First-principles data

marcasite iron disulfide (Pnnm), uniaxial [010] strain of +2.4%
functional: r2SCAN
volume: 13.7 Å³ per atom
observed: unstrained FeS2 (Pnnm): volume 13.61 Å³/atom (diffraction)

titanium indium nitride Ti2InN (R3m)
functional: r2SCAN
volume: 14.4 Å³ per atom

sodium calcium germanide Na2CaGe (Fm-3m)
functional: PET-OMAD-S (machine-learned potential)
volume: 23.7 Å³ per atom

wurtzite indium nitride (P63mc)
functional: B3LYP
volume: 16.0 Å³ per atom
observed: volume 15.39 Å³/atom (diffraction)

copper hafnium fluoride CuHfF6 (R-3)
functional: r2SCAN
remark: doubtful
volume: 15.8 Å³ per atom

scandium platinum arsenide ScPt5As (P4/mmm)
functional: PET-OMat-S (machine-learned potential)
volume: 16.6 Å³ per atom

RbNiO6I (P312)
functional: PBEsol+U
volume: 15.0 Å³ per atom

Sc4InY2N7 (R-3m), at 4.5 GPa
functional: MACE-MPA-0 (machine-learned potential)
volume: 12.3 Å³ per atom

Nb5C4N (R-3m), pressure: 10 GPa
functional: r2SCAN
volume: 10.8 Å³ per atom

Li2SiTe3 (Imm2)
functional: r2SCAN
volume: 29.6 Å³ per atom

Hf5ZrC2P2 (Amm2), +3% biaxial strain in the (100) plane
functional: PET-OMat-S (machine-learned potential)
volume: 16.8 Å³ per atom

Li3AsSSe3 (Cm)
functional: MACE-MPA-0 (machine-learned potential)
volume: 23.9 Å³ per atom

ordered W0.8Mo0.2N (P-6m2), (11-20) in-plane biaxial strain of -1%
functional: PBEsol
volume: 9.9 Å³ per atom

Pd-Au-In compound Pd5AuIn4 (P4/mmm), (100) in-plane biaxial strain of +2%
functional: MACE-MPA-0 (machine-learned potential)
volume: 17.7 Å³ per atom

ordered Ni5Sn0.5Si0.5Se2 (Cmmm)
functional: rev-vdW-DF2
volume: 14.8 Å³ per atom

tetragonal spinel ZnV2O4
functional: PBEsol
volume: 10.3 Å³ per atom
observed: ZnV2O4 (Fd-3m): volume 10.62 Å³/atom (diffraction)

manganese cobalt telluride MnCo4Te6 (R-3), (0001) in-plane biaxial strain of -2%
functional: PBEsol
remark: not the ground state
volume: 18.3 Å³ per atom

Cu2CdSiSe4 (I-42m)
functional: rSCAN
volume: 22.4 Å³ per atom

silver selenide AgSe (I4/m), uniaxial [001] strain of +2.4%
functional: PBEsol
volume: 23.9 Å³ per atom

nickel platinum silicide NiPt3Si8 (Pm-3m)
functional: SCAN+rVV10
volume: 15.0 Å³ per atom

Nb-Co-Al compound NbCo4Al3 (I4/mmm)
functional: MACE-MPA-0 (machine-learned potential)
volume: 12.4 Å³ per atom

Pt-Al compound Pt2Al3 (P-3m1), uniaxial [0001] strain of -1.2%
functional: rMS-RPBEl
volume: 16.0 Å³ per atom

LiO2Br (P42/ncm)
functional: rev-vdW-DF2
volume: 14.1 Å³ per atom

CdZnGeSe4 (I-4), -3% biaxial strain in the (001) plane
functional: HSE06
volume: 25.2 Å³ per atom